Simulation summary

* Ge7Si4C in Cm, No. 8, neutral Ge-on-Si antisite (Ge_Si) (site 4 of 4), 36-atom cell, from the pure elements: DFT (PBEsol) formation enthalpy -0.01 eV
* AuNiY in P21/c, No. 14, (001) surface, 13.7 Å film: r2SCAN meta-GGA electronic DOS in a window of about ±0.2 eV centered on the Fermi energy 0.639 states/eV per atom
* CaFAt in P4/nmm, No. 129, two-dimensional (2D) nanosheet, 1 layer: HSE06+D3 E_vac − E_CBM 2.13 eV
* Al4Cu2Ag in I4mm, No. 107, Zn replacing Cu (Zn_Cu) (next to 8 Al and 4 Cu), 1 in 10: r2SCAN+rVV10 ΔE_sub 0.39 eV
* CoNb2Si2 in Immm, No. 71: r2SCAN meta-GGA mean atomic volume 14.0 A^3/atom
* PdNa2Cl6 in R-3, No. 148, two-dimensional (2D) nanosheet, 1 layer: SevenNet-0+D3(BJ) (machine-learned potential) (remark: doubtful) ΔEf -1.13 eV per atom
* SnTi2ZrS8 in P2/m, No. 10, neutral Sn-on-Ti antisite (Sn_Ti) (site 2 of 2), 24-atom cell: HSE06+D3(BJ) computed largest eigenvalue gap in the neighborhood of the Fermi level 0.489 eV, computed HOMO-LUMO energy gap ΔEHL 0.489 eV
* ZnCaBa in P4/nmm, No. 129, Ag replacing Zn (Ag_Zn), 1 in 8: vdW-DF2 electronic DOS in a window of about ±0.4 eV centered on the Fermi energy 1.049 states/eV per atom
* CaCdZn2 in P21/m: AM05 electronic DOS in a window of about ±0.4 eV centered on the Fermi energy 0.506 states/eV per atom
* InV4C2Sb in P-6m2, No. 187, (11-20) surface, 4.6 Å film: r2SCAN meta-GGA electronic DOS in a window of about ±0.2 eV centered on the Fermi energy 0.615 states/eV per atom
* CsHO in Pnma, (100) surface, 6.6 Å film: r2SCAN+rVV10 surface energy per unit area 0.34 J m⁻²
* Zn4CoZr in Pmma, No. 51, neutral Zn-on-Co antisite (Zn_Co), 24-atom cell, from the pure elements: DFT-LDA (remark: doubtful: it includes the strain energy of another functional's geometry) formation enthalpy 0.25 eV
* ZnCuRh2Sc4 in R-3m, No. 166: HSE12s electronic DOS in a window of about ±0.4 eV centered on the Fermi energy 0.511 states/eV per atom
* Al2Co3Ti5 in P4/mmm, No. 123, (101) surface, 11.3 Å film: r2SCAN meta-GGA (remark: doubtful) average nearest-neighbor distance 2.574 Å, height difference between the highest and lowest nuclei in the film 11.05 Å, shortest nearest-neighbor distance 2.408 Å
* PdHfSi2 in Pmc21, No. 26, (010) surface, 20.9 Å film: r2SCAN+rVV10+SOC electronic DOS in a window of about ±0.2 eV centered on the Fermi energy 0.528 states/eV per atom
* InNi6V in P4/mmm, No. 123, neutral In vacancy defect (Va_In), 32-atom cell: HSE12s electronic DOS in a window of about ±0.4 eV centered on the Fermi energy 0.501 states/eV per atom
* LaBiO2Te in I4mm, neutral La vacancy, 25-atom cell: DFT (PBEsol) (remark: doubtful: the cell, or its vacuum, may be too small for this result) largest atomic spin magnetic moment 0.036 μ_B
* MgScRh4 in F-43m, neutral H interstitial, 24-atom cell, from the pure elements: r2SCAN meta-GGA (remark: doubtful: it includes the strain energy of another functional's geometry) formation enthalpy 0.18 eV
* LiGeSe2 in P-1, No. 2: r2SCAN meta-GGA computed largest eigenvalue gap in the neighborhood of the Fermi level 1.548 eV, computed HOMO-LUMO energy gap ΔEHL 1.548 eV; vs expt.: band gap = 2.08 eV (UV-visible-NIR diffuse reflectance)
* AlCu5Pt4 in P-1, No. 2, Cd replacing Cu (Cd_Cu) (next to 2 Al, 6 Cu and 4 Pt), 1 in 15: HSE06 hybrid DFT electronic DOS in a window of about ±0.4 eV centered on the Fermi energy 0.221 states/eV per atom
* Fe5Al4Si in P4/mmm, (110) surface, 6.0 Å film: vdW-DF2 electronic DOS in a window of about ±0.2 eV centered on the Fermi energy 1.148 states/eV per atom, near-EF spin polarization -51.30 %, largest atomic spin magnetic moment 1.717 μ_B
* Ga2PdPtZr2 in P-6m2, No. 187, neutral Ga vacancy defect (Vac_Ga) (next to 3 Pt), 36-atom cell: r2SCAN meta-GGA mean outward NN displacement Δr around the defect 0.061 Å, largest atomic shift in the host crystal 0.211 Å
* MgMnBi2S4Br2 in C2/m, As substituting for S (4-fold site), 1 in 12: r2SCAN meta-GGA (remark: not the ground state) M_tot per cell 14 μ_B, largest atomic spin magnetic moment 4.476 μ_B
* HfMnF6 in Fm-3m, No. 225, Ta replacing Hf (Ta_Hf), 1 in 4: r2SCAN50 (remark: doubtful: the run may have ended in a false, metastable or unconverged electronic or spin state) computed largest eigenvalue gap in the neighborhood of the Fermi level 5.348 eV, computed HOMO-LUMO energy gap ΔEHL 0.000 eV